crystal, space group, case, measured, method, remark, result
orthorhombic AlNTi2, No. 63, "ε_biaxial = -0.5%, strain plane (10-10) in the ordered-cell basis", -, PBEsol, -, cell parameter a 2.950 Å; b-axis lattice constant 5.149 Å; unit cell dimension c 13.46 Å
monoclinic MoS2Se2W, No. 6, "neutral Mo-on-W antisite defect (next to 4 S and 2 Se), 24-atom supercell", "MoS2Se2W (alloy, P63/mmc): optical gap 1.74 eV (nanostructure, UV-Vis absorbance)", PBE, -, calculated largest energy gap near the Fermi level 0.745 eV; calculated electronic gap between occupied and empty levels 0.745 eV
CuAu-I ordered As2GaIn, -, "neutral In-on-Ga antisite defect, 32-atom cell, μi = μi(pure element)", -, PBE, -, formation energy 0.17 eV
trigonal Al2GaP3, No. 156, "neutral native Al interstitial, 24-atom supercell", -, PBE, "doubtful: the moment doesn't fit the electron count, so bands are partly filled on this k-mesh", M_tot per cell 0.609 Bohr magnetons; largest local spin magnetic moment μ_spin 0.027 Bohr magnetons